Computed values

Zr3VS8 (zirconium vanadium sulfide) in R-3m by r²SCAN+D3(BJ) -> net magnetic moment μ 0.08 μB/atom
(1 0 1)-oriented CeRuAsO surface in P4/nmm, 10.8-Å-thick slab by PBEsol -> spin polarisation near the Fermi level 72.63 %, maximum site-projected spin moment 0.540 Bohr magnetons
AgFeS2O8 in C2/m by HSE06 (remark: not the ground state) -> unit-cell parameter a 8.239 Å, length of lattice vector b 5.194 Å, c 7.691 Å
ordered Sn0.0625Si0.4375Ge0.5 in P-42m, neutral Si vacancy defect (site 4 of 4), 32 atoms per supercell by TASK -> computed widest band gap in the vicinity of the Fermi level 0.351 eV, computed HOMO-LUMO gap 0.000 eV
GeO2 in I4/m, V substituting for Ge, 25% V by r²SCAN50 -> computed HOMO-LUMO gap 6.096 eV, total spin magnetic moment of the cell 1 Bohr magnetons, maximum site-projected spin moment 0.879 Bohr magnetons
Ni3B (nickel boride) in I-42m by HSE06 (remark: doubtful: it includes the strain energy of another functional's geometry) -> E_form -0.10 eV per atom [observed: Ni3B (orthorhombic, Pnma): formation enthalpy = -88.9 kJ/mol (298 K)]
intermetallic SrPdAg4 in F-43m, neutral Pd antisite on the Ag site, 24-atom cell, chemical potentials of the pure elements by HSE06 (remark: doubtful: it includes the strain energy of another functional's geometry) -> defect formation enthalpy ΔH_f -0.62 eV
SnSb2Te4 in R-3m by vdW-DF-cx -> computed widest band gap in the vicinity of the Fermi level 0.226 eV, computed HOMO-LUMO gap 0.226 eV
Pt5Al in P4/mmm, (110) surface, 7.9 Å film by r2SCAN -> average nearest-neighbour interatomic distance 2.626 Å, extent of the slab's atomic coordinates along the surface normal 6.351 Å, minimum nearest-neighbour distance 2.500 Å
La2YIn3Te6 (lanthanum yttrium indium telluride) in C2/m, neutral interstitial Te, 36-atom cell, chemical potentials of the pure elements by LDA (remark: doubtful: it includes the strain energy of another functional's geometry) -> defect formation enthalpy ΔH_f 0.54 eV
(1 1 0)-oriented Cd2ZnSSe2 surface in Cmc2_1, 12.4-Å-thick slab by r2SCAN -> surface energy γ 0.78 J/m^2
LaAu2Ge2 (lanthanum gold germanide) in P4/nmm by r2SCAN -> unit-cell parameter a 4.497 Å, c 10.42 Å
CaLa2HfO6 (calcium lanthanum hafnium oxide) in P2_1/c, (0 1 0) facet, 6.0-Å-thick slab by BEEF-vdW -> electron affinity 2.64 eV
Sr2SbBr in I4_1/amd by HSE06 -> isotropic shear modulus μ (Hill approximation) 16.02 GPa, E_VRH 39.41 GPa, C11 71.19 GPa, C12 15.31 GPa, C13 10.84 GPa, C33 26.83 GPa
(1 0 0)-oriented intermetallic Ta5Mo2 surface in I4/mmm, 4.8-Å-thick slab by r2SCAN (remark: doubtful) -> average DOS within approximately ±0.2 eV of the Fermi level 0.965 states/eV per atom
Ti2Sn in Pnma by SG4 (remark: doubtful: it includes the strain energy of another functional's geometry) -> E_form -0.46 eV per atom
(1 1 0)-oriented intermetallic NbRuNiAl surface in F-43m, 6.4-Å-thick slab by r2SCAN -> average nearest-neighbour interatomic distance 2.548 Å, extent of the slab's atomic coordinates along the surface normal 4.348 Å, minimum nearest-neighbour distance 2.488 Å
L12 Fe3Pt, Re atom occupying a Fe lattice site, sublattice concentration 1/24 by PBEsol (remark: doubtful) -> average DOS within approximately ±0.4 eV of the Fermi level 1.234 states/eV per atom, spin polarisation near the Fermi level -17.34 %, total spin magnetic moment of the cell 57.11 Bohr magnetons, maximum site-projected spin moment 2.622 Bohr magnetons
two-layer pseudowollastonite (CaSiO3), Fe atom occupying a Si lattice site (site 1 of 2), sublattice concentration 1/6 by HSE06 -> computed widest band gap in the vicinity of the Fermi level 2.771 eV, computed HOMO-LUMO gap 2.771 eV, total spin magnetic moment of the cell 4 Bohr magnetons, maximum site-projected spin moment 3.049 Bohr magnetons
USbTe in P4/nmm by optPBE-vdW -> average DOS within approximately ±0.4 eV of the Fermi level 1.794 states/eV per atom, spin polarisation near the Fermi level 84.54 %, maximum site-projected spin moment 2.433 Bohr magnetons [observed: ordered moment = 1.93 μB (tetragonal P4/nmm, single crystal, for U, magnetization)]
(1 1 0)-oriented ordered Hf0.6Ti0.4N surface in I4/mmm, 8.8-Å-thick slab by r2SCAN (remark: doubtful) -> average DOS within approximately ±0.2 eV of the Fermi level 0.445 states/eV per atom
intermetallic W4CoCuAl10 in P4/mmm by r2SCAN -> unit-cell parameter a 3.757 Å, c 16.38 Å
(1 0 1)-oriented intermetallic V3Mo2Ru surface in P4/mmm, 11.4-Å-thick slab by optB88-vdW -> work function 4.05 eV
(1 0 1)-oriented intermetallic Ca5Ag4Zn surface in P4/mmm, 14.3-Å-thick slab by BEEF-vdW -> average DOS within approximately ±0.2 eV of the Fermi level 0.709 states/eV per atom
intermetallic Zr4NiBi2 in I4/mcm by MACE-MPA-0 (machine-learned potential) -> softest optical mode frequency at q = 0 (negative if unstable) 50.72 cm^-1
Cs2NaAuF6 (cesium sodium gold fluoride) in I4/mmm, S atom occupying a F lattice site (6-fold site), sublattice concentration 1/18 by r2SCAN -> computed widest band gap in the vicinity of the Fermi level 2.440 eV, computed HOMO-LUMO gap 0.621 eV
intermetallic TiTaNi2Al4 in Pmm2 by r2SCAN -> E_form -0.34 eV per atom
(0 0 1)-oriented intermetallic CaAg2Sn surface in Pmmn, 10.6-Å-thick slab by PBEsol -> average nearest-neighbour interatomic distance 2.906 Å, extent of the slab's atomic coordinates along the surface normal 8.682 Å, minimum nearest-neighbour distance 2.795 Å
Cs2TlAs (cesium thallium arsenide) in Amm2, (0 1 0) facet, 11.2-Å-thick slab by HSE12 -> computed E_g (direct) 0.697 eV
Gd2Pd4Si3Ge in Amm2 by HSE06 -> average volume per atom 17.5 Å3/atom
LaNi4Ge2 (lanthanum nickel germanide) in I4/mcm, (1 0 1) facet, 5.2-Å-thick slab by HSE06 -> computed band-gap energy 0.00 eV
SrMnGe (strontium manganese germanide) in P4/nmm, (1 0 0) facet, 7.9-Å-thick slab by HSE12 (remark: doubtful: it includes the strain energy of another functional's geometry) -> surface energy γ 1.28 J/m^2